First-principles data

Th3P4-type La₃Te₄
functional: PBE
volume: 32.5 Å³ per atom
measured: volume 31.88 Å³/atom (diffraction)